First-principles data

When PdSe₂Br₆ (P1̄) is calculated with r²SCAN+D3(BJ), the cell parameter a is 4.595 angstrom, the b-axis lattice constant is 7.121 angstrom, the lattice constant c is 8.902 angstrom, the density is 4.470 g/cm^3, the mean distance to the closest neighbouring atom is 2.375 angstrom and the shortest Pd nearest-neighbour distance is 2.412 angstrom. When SrRhAl4Si2 (P4/mmm) is calculated with r2SCAN, the cell parameter a is 4.199 angstrom, the lattice constant c is 8.319 angstrom, the density is 4.015 g/cm^3 and the mean distance to the closest neighbouring atom is 2.572 angstrom. When CuNCO (Cmcm) is calculated with HSE06+D3 (remark: doubtful: two programs disagree under rVV10), the cell parameter a is 4.093 angstrom. We ran r2SCAN on Bi2SiO5 (Cmc21) (-1% uniaxial strain along [100]) and found that its cell parameter a is 15.08 angstrom, its b-axis lattice constant is 5.512 angstrom, its lattice constant c is 5.345 angstrom, its density is 7.862 g/cm^3, its mean distance to the closest neighbouring atom is 1.892 angstrom and its shortest Si nearest-neighbour distance is 1.608 angstrom. In the lab, Bi2SiO5 (Cmc21) shows a = 15.19, c = 5.314 Å (on the paper's own axes). We ran HSE06 on ordered Mg₀.₆Zn₀.₄O (R3̄m) and found that its cell parameter a is 2.995 angstrom, its lattice constant c is 36.57 angstrom, its density is 4.974 g/cm^3 and its mean distance to the closest neighbouring atom is 2.107 angstrom. When Mn (R3̄m) ((0001) biaxial strain, ε = +1%) is calculated with r2SCAN, the cell parameter a is 2.482 angstrom, the lattice constant c is 17.81 angstrom, the density is 8.642 g/cm^3, the mean distance to the closest neighbouring atom is 2.439 angstrom, the shortest Mn nearest-neighbour distance is 2.439 angstrom and the maximum first-shell Mn–neighbour separation r_max is 2.482 angstrom. As measured, unstrained Mn (cubic (complex), I-43m) has a density of 7.44 g/cm³ (295 K). When RbKS5 (Cm) (at 3 GPa) is calculated with r2SCAN, the cell parameter a is 8.319 angstrom, the b-axis lattice constant is 8.457 angstrom, the lattice constant c is 6.297 angstrom, the density is 2.656 g/cm^3, the mean distance to the closest neighbouring atom is 2.352 angstrom and the shortest Rb nearest-neighbour distance is 3.190 angstrom. When Mg₂SnGeP₄ (I4̄) is calculated with r2SCAN, the cell parameter a is 5.819 angstrom, the lattice constant c is 11.08 angstrom, the density is 3.221 g/cm^3 and the mean distance to the closest neighbouring atom is 2.409 angstrom. When B20 RuGe ((111) biaxial strain, ε = +1.5%) is calculated with r2SCAN, the cell parameter a is 4.889 angstrom, the density is 9.875 g/cm^3, the mean distance to the closest neighbouring atom is 2.457 angstrom, the shortest Ru nearest-neighbour distance is 2.434 angstrom, the maximum first-shell Ru–neighbour separation r_max is 3.017 angstrom and the ε_⊥ (normal to the (111) plane) is -0.847 %. Experimentally, unstrained RuGe (FeSi type, P213) has a = 4.846 Å (x-ray diffraction). We ran PBEsol on orthorhombic CaTiO₃ (Pnma) and found that its cell parameter a is 5.437 angstrom, its b-axis lattice constant is 7.592 angstrom, its lattice constant c is 5.336 angstrom, its density is 4.099 g/cm^3 and its mean distance to the closest neighbouring atom is 2.024 angstrom. In the lab, it shows a = 3.81 Å (perovskite, idealised cubic cell, true symmetry lower, on the paper's own axes) and a density of 4.02 g/cm³ (ceramic, fired body). When delafossite CuInO₂ is calculated with HSE06, the cell parameter a is 3.310 angstrom, the lattice constant c is 17.34 angstrom, the density is 6.368 g/cm^3, the mean distance to the closest neighbouring atom is 1.924 angstrom, the shortest Cu nearest-neighbour distance is 1.838 angstrom and the maximum first-shell Cu–neighbour separation r_max is 1.838 angstrom. In experiments on it, a = 3.29, c = 17.39 Å (3-layer polytype, powder). We ran r2SCAN on Ba₄RhAsBrCl (P2/m) and found that its cell parameter a is 8.010 angstrom, its b-axis lattice constant is 4.638 angstrom, its lattice constant c is 8.196 angstrom, its density is 4.861 g/cm^3, its mean distance to the closest neighbouring atom is 3.190 angstrom and its conventional-cell β is 109.0 degrees. When Ca₂Cu₂AsBi (Amm2) is calculated with r2SCAN, the cell parameter a is 8.116 angstrom, the b-axis lattice constant is 4.376 angstrom, the lattice constant c is 7.573 angstrom, the density is 6.065 g/cm^3, the mean distance to the closest neighbouring atom is 2.740 angstrom and the average distance from Bi to its 3 nearest neighbors is 2.525 angstrom. When FeSi-type PtAl is calculated with r2SCAN, the cell parameter a is 4.879 angstrom, the density is 12.70 g/cm^3, the mean distance to the closest neighbouring atom is 2.603 angstrom and the minimum nearest-neighbour distance for Pt is 2.603 angstrom. Measurements on PtAl (P213) find a = 4.866 Å (FeSi type) and a density of 12.8 g/cm³ (X-ray). We ran r2SCAN on Y5Si2O12 (C2/m) and found that its cell parameter a is 12.06 angstrom, its b-axis lattice constant is 5.582 angstrom, its lattice constant c is 7.172 angstrom, its density is 4.985 g/cm^3, its mean distance to the closest neighbouring atom is 2.011 angstrom and its conventional-cell β is 107.1 degrees. When WAl₂ (Cmcm) (3 GPa) is calculated with r2SCAN, the cell parameter a is 3.692 angstrom, the b-axis lattice constant is 13.11 angstrom, the lattice constant c is 3.657 angstrom, the density is 8.927 g/cm^3, the mean distance to the closest neighbouring atom is 2.606 angstrom and the shortest W nearest-neighbour distance is 2.619 angstrom.